ordered Si0.1Ge0.9 (space group R3m) was studied in GFN1-xTB (tight binding), where its mean atomic volume equals 24.1 Å^3/atom.

Within rev-vdW-DF2, In2Zn3S6 (space group P3m1) is found to have a mean atomic volume of 21.7 Å^3/atom. In experiments on it, the volume is 22.29 Å³/atom (diffraction).

ordered GeS0.4Se0.6 (space group C2/m) was studied in r2SCAN, where its mean atomic volume equals 21.1 Å^3/atom.

Within PBEsol, Pb2TiSnO6 (space group P4/mmm) is found to have a mean atomic volume of 12.8 Å^3/atom.

Within rVV10, Pt2Al3 (space group P-3m1) is found to have a mean atomic volume of 16.6 Å^3/atom.

Within PET-MAD-S 1.6 (machine-learned potential), cubic spinel In2ZnO4 is found to have a mean atomic volume of 12.7 Å^3/atom.

Within RPBE, NiPtCo2 (space group P4/mmm) is found to have a mean atomic volume of 12.5 Å^3/atom.

NiSc (space group Pm-3m) (+3% biaxial strain in the (001) plane) was studied in MACE-MPA-0 (machine-learned potential), where its mean atomic volume equals 16.6 Å^3/atom. Experiment gives unstrained NiSc (Pm-3m) a volume of 15.94 Å³/atom (diffraction).

Within PBEsol, RuPd4PtSi3 (space group Pm) is found to have a mean atomic volume of 14.1 Å^3/atom.

Within PET-OMat-S (machine-learned potential), NiPtGe2 (space group Pmn21) (+3% uniaxial strain along [001]) is found to have a mean atomic volume of 15.7 Å^3/atom.

TaGaSr2O6 (space group P4/mbm) was studied in SevenNet-l3i5 (machine-learned potential), where its mean atomic volume equals 12.7 Å^3/atom. In experiments on TaGaSr2O6 (I4/m), the volume is 12.27 Å³/atom (298 K, diffraction).

SnTiBa2O6 (space group P4/mmm) was studied in PBE, where its mean atomic volume equals 13.8 Å^3/atom.

Zn8S5Se3 (space group P3m1) (-2% biaxial strain in the (0001) plane) was studied in r2SCAN, where its mean atomic volume equals 20.1 Å^3/atom.

BiCuO2 (space group P3m1) (at 8 GPa) was studied in MACE-MPA-0 (machine-learned potential), where its mean atomic volume equals 15.0 Å^3/atom.

ordered Sn0.4Ge0.6 (space group Cm) (+2.25% biaxial strain in the (001) plane) was studied in PBEsol, where its mean atomic volume equals 28.1 Å^3/atom.

Within PBE+D3(BJ), VBiS4 (space group P2/m) is found to have a mean atomic volume of 20.2 Å^3/atom.

ordered W0.5Mo0.5N (space group Pmm2) (-0.75% uniaxial strain along [100]) was studied in r2SCAN, where its mean atomic volume equals 10.2 Å^3/atom.

SrHfN2 (space group P4/nmm) (at 20 GPa) was studied in revTPSS, where its mean atomic volume equals 14.6 Å^3/atom.

ordered In0.5Ga0.5N (space group P3m1) (at 3 GPa) was studied in PBEsol, where its mean atomic volume equals 13.1 Å^3/atom.

Within PBE+D3(BJ), CuI-V is found to have a mean atomic volume of 25.1 Å^3/atom. When CuI (F-43m) is measured, the volume is 27.74 Å³/atom (diffraction).

Within PBE, MoHfN2 (space group P4/mmm) is found to have a mean atomic volume of 10.9 Å^3/atom.

Na2Se (space group P63/mmc) was studied in PBE, where its mean atomic volume equals 23.6 Å^3/atom. In experiments on Na2Se (Fm-3m), the volume is 26.31 Å³/atom (diffraction).

MoVO5 (space group I4mm) was studied in CHGNet 0.3.0 (machine-learned potential), where its mean atomic volume equals 17.3 Å^3/atom. Measurements on MoVO5 (P4/n) find a volume of 13.30 Å³/atom (diffraction).

Bi2ScYO6 (space group R3) was studied in MACE-MPA-0 (machine-learned potential), where its mean atomic volume equals 15.2 Å^3/atom.

Ge3TiO8 (space group C2/m) was studied in r2SCAN, where its mean atomic volume equals 9.6 Å^3/atom.

GaNi2La2As (space group Imm2) (+1.5% biaxial strain in the (001) plane) was studied in PBEsol, where its mean atomic volume equals 20.6 Å^3/atom.

Within GFN1-xTB (tight binding), MoNbSe4 (space group P-6m2) (-2.4% biaxial strain in the (0001) plane) (remark: doubtful: it relaxed to a cell whose proportions differ from the given one's by over 8%) is found to have a mean atomic volume of 18.0 Å^3/atom.

Within MACE-MPA-0 (machine-learned potential), B2 CuTi (space group Pm-3m) is found to have a mean atomic volume of 14.6 Å^3/atom. When CuTi (P4/mmm) is measured, the volume is 14.08 Å³/atom (diffraction).

Within MACE-MPA-0 (machine-learned potential), CrPdO2 (space group C2/m) (-1.5% biaxial strain in the (010) plane) is found to have a mean atomic volume of 11.8 Å^3/atom.

Within PBEsol, LuDyFe4 (space group F-43m) is found to have a mean atomic volume of 14.5 Å^3/atom.

Within SevenNet-0 (machine-learned potential), ordered Sc0.5Al0.5BN2 (space group Pm) (-2% uniaxial strain along [001]) is found to have a mean atomic volume of 8.5 Å^3/atom.

rhombohedral Al4C3 (-3% biaxial strain in the (0001) plane) was studied in CHGNet 0.3.0 (machine-learned potential), where its mean atomic volume equals 11.2 Å^3/atom. In experiments on unstrained Al4C3 (R-3m), the volume is 11.42 Å³/atom (diffraction).